formula	space group	system	theory	remark	result	observed
tetragonal PbSbNO₂	P4/mmm, #123	-	HSEsol	-	computed electronic band gap 0.00 eV	-
Ca2CdSeO6	Fm-3m	-	BEEF-vdW	-	formation energy -1.62 eV per atom	-
Sc2PdRh	P4/mmm	-	DFT (PBEsol)	-	formation energy -0.96 eV per atom	-
hexagonal Pd₂Ge₃	P6₃/mmc, #194	-	DFT (PBEsol)	-	cell length a 4.002 Å; c-axis length 12.50 Å; theoretical density 8.253 g/cm³; mean nearest-neighbour distance 2.546 Å	-
monoclinic Pd₈InSn₂	C2/m, #12	on the lattice of Au8InSn2	DFT (PBEsol)	-	Debye temperature ΘD from the average sound velocity 178.2 K	-
tetragonal CuGa₂SbSe₂	I4̄m2, #119	-	DFT (PBEsol)	-	V/N 23.9 Å3/atom	-
tetragonal ordered Cd₀.₂Hg₀.₈Se	I4̄, #82	-	vdW-DF2	-	softest optical mode frequency at q = 0 (negative if unstable) 15.09 cm⁻¹	-
VNiGe	P4/nmm	-	MACE-MPA-0 (machine-learned potential)	-	shear modulus (VRH average) 38.60 GPa; modulus of elasticity (Hill average) 107.3 GPa; C11 194.3 GPa; C12 141.1 GPa; C13 140.9 GPa; C33 231.6 GPa	-
tetragonal Cd₄Sb₂Se	I4/mmm, #139	on the lattice of Cd4Sb2S	DFT (PBEsol)	-	density of electronic states g(E) within roughly 0.2 eV on either side of the Fermi level 0.455 states/eV per atom	-
Cu2HgGeSTe3	Cm	-	DFT (PBEsol)	-	density of electronic states g(E) within roughly 0.2 eV on either side of the Fermi level 0.070 states/eV per atom	-
monoclinic ordered Ba₀.₅Sr₀.₅AsO₃	Cm, #8	-	DFT-LDA	-	electron effective mass m* 0.37 m_e	-
hexagonal Sc₃FeGa₃Ge₂	P6̄2m, #189	-1% biaxial strain in the (10-10) plane	r2SCAN meta-GGA	-	V/N 16.6 Å3/atom	-
AmP	R-3m	-	DFT (PBEsol)	not the ground state; doubtful	c-axis length 9.693 Å	-
tetragonal LaBi₂O₄Cl	P4/mmm, #123	-	HSE06 hybrid DFT	-	formation energy -2.01 eV per atom	-
rhombohedral CaZnSSe	R3m, #160	-	DFT-LDA	-	softest optical mode frequency at q = 0 (negative if unstable) 43.19 cm⁻¹	-
rhombohedral CH₆BF₄N₃	R3m, #160	-	HISS	-	computed smallest valence-to-conduction band gap at the same k-point 8.317 eV	optical gap = 6.42 eV (UV transmission cut-off edge)